Computed values

formula; symmetry; case; experiment; theory; mean atomic volume [Å³/atom]
IMg2P; R3m, No. 160; -; -; PBE+D3(BJ); 29.0
AlAsNP; R3m, No. 160; -; -; DFT-PBE; 16.9
CoGeNiSi; P21, No. 4; -1.5% (010) biaxial strain; -; SevenNet-0 (machine-learned potential); 11.7
NbMo3S8; Pmm2; -; -; DFT (LDA); 17.1
AuCu3-type ScIn3; Pm-3m; -; volume 22.18 Å³/atom (diffraction); LDA+U; 21.3
PtCu; Cmmm; at 12 GPa; -; DFT-PBEsol; 13.0
Hf2TiSe6; P-3m1; -; -; PBE+D3(BJ); 23.0
TiSi2O6; C222; -2% biaxial strain in the (001) plane; -; DFT-PBE; 15.7
TaVO5; P21/m; +2% biaxial strain in the (100) plane; unstrained TaVO5 (Pnma): volume 16.19 Å³/atom (diffraction); DFT-PBE; 13.6
cubic strontium zirconium trioxide; Pm-3m, No. 221; -; SrZrO3 (Pnma): volume 13.79 Å³/atom (diffraction); DFT (LDA); 13.8
CsMgF3 (caesium magnesium fluoride); Pm-3m, No. 221; under uniaxial strain of +3% in the [111] direction; -; DFT-PBEsol; 14.9
Hf3W3C5 (hafnium tungsten carbide); Cm, No. 8; -; -; MACE-MPA-0 (machine-learned potential); 12.2